DFT results

SevenNet-0 (machine-learned potential) gives Cu5SnSi (space group P4/mmm) (remark: without LO-TO splitting) a highest optical phonon frequency at Γ of 323 cm^-1.

PET-OMat-S (machine-learned potential) gives SrPdZnGa (space group #160) (remark: without LO-TO splitting) a highest optical phonon frequency at Γ of 196 cm^-1.

DFT-HSE06 predicts that BaAsO3 (space group #225) has a formation energy from the elements of -1.85 eV atom⁻¹.

Experiment gives Al2O3 (C2/m) at ambient pressure a volume of 9.37 Å³/atom (diffraction). PET-OMAD-S (machine-learned potential) predicts that theta-Al2O3 (at 1.5 GPa) has an average volume per atom of 9.4 A^3/atom.

r²SCAN+rVV10+SOC predicts that CsSrBr3 (space group Pnma) has a formation energy from the elements of -2.48 eV atom⁻¹.

HSE03+SOC predicts that Al3BP3Sb (space group Pmm2) has an electronic DOS in a window of about ±0.4 eV centered on the Fermi energy of 0.047 states/eV per atom.

AM05 predicts that Ba3ZnCdSb4 (space group Cm) has a calculated VBM–CBM gap of 0.00 eV.

PET-MAD-S 1.6 (machine-learned potential) predicts that Y4Sc2C3 (space group #12) has a softest optical mode frequency at q = 0 (negative if unstable) of 126.5 cm^-1.

DFT-HSE06 gives Ag2GeTe2S (space group #36) an electron effective mass of 0.12 m₀.

DFT-r2SCAN gives BaMgS2O8 (space group R-3) (+2.4% biaxial strain in the (10-10) plane, other dimensions held) a strain energy Es of 5.682 meV/atom and a mean biaxial stress (tension positive) of 2.793 GPa.

DFT-PBEsol gives SrNiAuZn2 (space group #63) a calculated VBM–CBM gap of 0.00 eV.

DFT-HSE06 predicts that Pb2Sn2HgS5 (space group #8) has a calculated smallest direct gap of 1.032 eV.